Computed values

Q: What does r2SCAN+U give for Sr6Ni5O15 (space group R32)?
A: The orientation-averaged linear expansion coefficient α(300 K) is 11.7 ×10⁻⁶ K⁻¹, the average linear thermal expansion coefficient between 300 and 1000 K is 13.1 ×10⁻⁶ K⁻¹, the mean linear CTE at 300 K (full QHA) is 12.5 ×10⁻⁶ K⁻¹, the mode-averaged Grüneisen parameter ⟨γ⟩ at T = 300 K is 1.51, the thermal pressure slope αV·KT at 300 K is 3.9 MPa/K and the relative volume increase due to zero-point motion is 0.77 % of volume.

Q: What does DFT-r2SCAN give for MnCaGe (space group P4/nmm, no. 129)?
A: The orientation-averaged linear expansion coefficient α(300 K) is 14.1 ×10⁻⁶ K⁻¹, the average linear thermal expansion coefficient between 300 and 1000 K is 14.6 ×10⁻⁶ K⁻¹, the mean linear CTE at 300 K (full QHA) is 15.0 ×10⁻⁶ K⁻¹, the electronic contribution to the thermal expansion coefficient is -0.1 ×10⁻⁶ K⁻¹, the mode-averaged Grüneisen parameter ⟨γ⟩ at T = 300 K is 1.28 and the thermal pressure slope αV·KT at 300 K is 2.3 MPa/K.

Q: What does DFT-r2SCAN give for famatinite-type Cu3AsSe4?
A: The orientation-averaged linear expansion coefficient α(300 K) is 11.5 ×10⁻⁶ K⁻¹, the average linear thermal expansion coefficient between 300 and 1000 K is 12.4 ×10⁻⁶ K⁻¹, the mean linear CTE at 300 K (full QHA) is 12.3 ×10⁻⁶ K⁻¹, the electronic contribution to the thermal expansion coefficient is 0.4 ×10⁻⁶ K⁻¹, the mode-averaged Grüneisen parameter ⟨γ⟩ at T = 300 K is 1.23 and the thermal pressure slope αV·KT at 300 K is 2.3 MPa/K.

Q: What does r2SCAN+rVV10 give for alpha-mercury sulfide?
A: The orientation-averaged linear expansion coefficient α(300 K) is 17.5 ×10⁻⁶ K⁻¹, the mode-averaged Grüneisen parameter ⟨γ⟩ at T = 300 K is 0.79, the thermal pressure slope αV·KT at 300 K is 1.3 MPa/K, the relative volume increase due to zero-point motion is 0.19 % of volume, the average atomic volume at 300 K is 24.20 Å^3/atom and the ρ(300 K) is 7.98 g/cm³.
As measured, it has a linear thermal expansion coefficient of 21.17 10⁻⁶/K (cinnabar, along c, 298 K), a volume of 23.55 Å³/atom (diffraction) and a density of 8.1 g/cm³ (alpha, 298 K).

Task: estimate the DFT-r2SCAN result for W2Ba3O9 (space group R-3c, no. 167).
Answer: orientation-averaged linear expansion coefficient α(300 K) 18.7 ×10⁻⁶ K⁻¹, mode-averaged Grüneisen parameter ⟨γ⟩ at T = 300 K 1.86, thermal pressure slope αV·KT at 300 K 4.1 MPa/K, relative volume increase due to zero-point motion 0.68 % of volume, average atomic volume at 300 K 15.18 Å^3/atom and ρ(300 K) 7.22 g/cm³
In experiments on W2Ba3O9 (R-3c), the volume is 14.77 Å³/atom (diffraction).

Task: estimate the DFT-r2SCAN result for Al18Mo2Mg3 (space group Fd-3m, no. 227).
Answer: orientation-averaged linear expansion coefficient α(300 K) 12.6 ×10⁻⁶ K⁻¹, average linear thermal expansion coefficient between 300 and 1000 K 13.7 ×10⁻⁶ K⁻¹, mean linear CTE at 300 K (full QHA) 13.4 ×10⁻⁶ K⁻¹, mode-averaged Grüneisen parameter ⟨γ⟩ at T = 300 K 1.63, thermal pressure slope αV·KT at 300 K 3.6 MPa/K and relative volume increase due to zero-point motion 0.70 % of volume

Task: estimate the DFT-r2SCAN result for Ta2La3N6 (space group I4/mmm, no. 139).
Answer: orientation-averaged linear expansion coefficient α(300 K) 8.1 ×10⁻⁶ K⁻¹, average linear thermal expansion coefficient between 300 and 1000 K 8.9 ×10⁻⁶ K⁻¹, mean linear CTE at 300 K (full QHA) 8.6 ×10⁻⁶ K⁻¹, mode-averaged Grüneisen parameter ⟨γ⟩ at T = 300 K 1.84, thermal pressure slope αV·KT at 300 K 4.1 MPa/K and relative volume increase due to zero-point motion 0.48 % of volume

Task: estimate the DFT-r2SCAN result for TeO3 (space group R-3c).
Answer: orientation-averaged linear expansion coefficient α(300 K) 7.7 ×10⁻⁶ K⁻¹, average linear thermal expansion coefficient between 300 and 1000 K 9.6 ×10⁻⁶ K⁻¹, mean linear CTE at 300 K (full QHA) 7.8 ×10⁻⁶ K⁻¹, mode-averaged Grüneisen parameter ⟨γ⟩ at T = 300 K 0.91, thermal pressure slope αV·KT at 300 K 2.3 MPa/K and relative volume increase due to zero-point motion 0.97 % of volume

Q: What does DFT-r2SCAN give for purple plague (AuAl2) (space group Fm-3m, no. 225)?
A: The orientation-averaged linear expansion coefficient α(300 K) is 10.2 ×10⁻⁶ K⁻¹, the average linear thermal expansion coefficient between 300 and 1000 K is 11.0 ×10⁻⁶ K⁻¹, the mean linear CTE at 300 K (full QHA) is 10.8 ×10⁻⁶ K⁻¹, the mode-averaged Grüneisen parameter ⟨γ⟩ at T = 300 K is 1.69, the thermal pressure slope αV·KT at 300 K is 3.6 MPa/K and the relative volume increase due to zero-point motion is 0.53 % of volume.